formula  symmetry  system  measured  theory  remark  result
Ag$_2$PdO$_3$  R32  -  -  r2SCAN  -  formation energy per atom -0.32 eV per atom
ordered CdSe$_{0.5}$S$_{0.5}$  I$\bar{4}$2d  -  -  r2SCAN  -  formation energy per atom -0.78 eV per atom
Ac$_4$Cd$_5$In$_3$  P3m1  -  -  r²SCAN+rVV10  -  average volume per atom 30.1 A^3/atom
gallium nitride  R3m  -  -  r2SCAN  -  lattice thermal conductivity along the most conductive direction at room temperature (BTE, r2SCAN) 192.56 W/(m K)
ZnTi$_2$N$_3$  C2/m  -  -  r2SCAN  -  density ρ 5.82 g/cm^3; energy relative to competing phases 98 meV/atom; crystal binding energy relative to isolated atoms 5.47 eV per atom; density of states at the Fermi energy 0.34 per eV per atom
MgCrRhS$_4$  Imma  -  -  r2SCAN  -  calculated VBM–CBM gap 1.07 eV
MgNiO$_2$  P4/mmm  temperature: 300, grain: 20  -  Boltzmann equation in PET-OMat, on a structure that the potential relaxed and DFT didn't  without scattering by spins  bb component of the lattice thermal conductivity tensor at room temperature (BTE with MLIP force constants) 33.97 W/(m K); lattice thermal conductivity along [001] at room temperature obtained by solving the BTE with MLIP force constants 30.26 W/(m K); mean phonon thermal conductivity κ$_{ph}$ at room temperature and 20 nm grain size from the Boltzmann transport equation with a machine-learned interatomic potential 9.18 W/(m K)
YGa2N3  Cmc21  -  -  r2SCAN  -  formation energy per atom -0.98 eV per atom
tetraphosphorus hexasulfide  P2$_1$/c  (11$\bar{3}$) face  -  r²SCAN+rVV10  -  surface energy σ 0.19 J/m2
KLaHgTe$_3$  Pnma  temperature: 300  -  Boltzmann equation in PET-MAD, on a structure that the potential relaxed and DFT didn't  -  proportion of lattice thermal conductivity due to interband phonon tunnelling at room temperature (Boltzmann transport, machine-learned interatomic potential) 22.29 %; fraction of the scattering of heat-carrying phonons arising from four-phonon (4ph) processes at room temperature in a Boltzmann transport calculation with a machine learning interatomic potential (MLIP) 15.5 %; κ-weighted median phonon MFP (MLIP, BTE, 300 K) 6.8 nm; phonon thermal conductivity along a at room temperature from the BTE with MLIP force constants 0.44 W/(m K); bb component of the lattice thermal conductivity tensor at room temperature (BTE with MLIP force constants) 0.75 W/(m K); lattice thermal conductivity along [001] at room temperature obtained by solving the BTE with MLIP force constants 0.22 W/(m K)
Mn$_4$Fe$_3$  P6/mmm  -  -  r2SCAN  -  density ρ 6.99 g/cm^3; energy relative to competing phases 67 meV/atom; crystal binding energy relative to isolated atoms 3.78 eV per atom; density of states at the Fermi energy 0.70 per eV per atom
Fe2P-type Pd$_2$Ge  -  -  -  r2SCAN  -  spectral bandwidth of optical hyperbolicity 0.00 eV; CIELAB chroma 5; lightness in CIE L*a*b* colour space 81; a* (+ red, − green) -5; CIELAB b* 3; lowest of the three principal plasma energies 4.56 eV
MnCd$_2$In$_4$Pb$_2$  Cmmm  -  -  r2SCAN  -  density ρ 8.31 g/cm^3; energy relative to competing phases 80 meV/atom; crystal binding energy relative to isolated atoms 2.23 eV per atom; density of states at the Fermi energy 0.46 per eV per atom
TiNbO$_3$N  P2$_1$  -  -  DD-RSH-CAM with spin-orbit coupling  -  calculated DD-RSH-CAM direct–fundamental gap difference E$_g$,dir − E$_g$ 0.09 eV
NiGeS  Pmn2$_1$  -  -  r²SCAN+rVV10  -  density ρ 6.03 g/cm^3; energy relative to competing phases -72 meV/atom; crystal binding energy relative to isolated atoms 4.46 eV per atom; density of states at the Fermi energy 0.14 per eV per atom
AgHg$_4$Br$_5$  Imm2  -  -  r²SCANh  -  calculated VBM–CBM gap 1.38 eV
sodium phosphide  P2$_1$3  without spin polarization  -  r2SCAN  -  calculated VBM–CBM gap 1.20 eV
Sr3WO6  P43  -  -  r²SCAN+U  -  net magnetic moment μ 0.00 μB per atom
LaIr3B2  P6/mmm  -  volume = 13.82 Å³/atom (diffraction)  r2SCAN  -  average volume per atom 13.9 A^3/atom
GaSiSe  R-3m  -  -  r²SCAN+rVV10  -  modulus of elasticity in shear 26 GPa; Young's modulus 64 GPa
Zn8TeSe7  F-43m  -  -  HSE06  -  net magnetic moment μ 0.00 μB per atom
hexagonal Co$_{3}$HoB$_{2}$  P6/mmm  -  volume = 10.99 Å³/atom (diffraction)  r2SCAN  -  average volume per atom 10.6 A^3/atom
Mg9Ni8O18  P321  -  -  r²SCAN+U  -  average volume per atom 9.3 A^3/atom
defect chalcopyrite cadmium gallium telluride  -  -  -  Boltzmann equation in r²SCAN+rVV10  -  Wigner coherence term as a fraction of the total lattice thermal conductivity at room temperature (r2SCAN, Boltzmann transport) 1.17 %; max/min LTC anisotropy at room temperature (DFT-r2SCAN + BTE) 1.16; 300 K lattice thermal conductivity (LTC) in the lowest-κ direction from r2SCAN Boltzmann transport calculations 3.32 W/(m K); r2SCAN BTE mode-averaged phonon linewidth normalized by frequency at room temperature 1.01 %; average lattice thermal conductivity at room temperature (r2SCAN+rVV10) 3.49 W/(m K)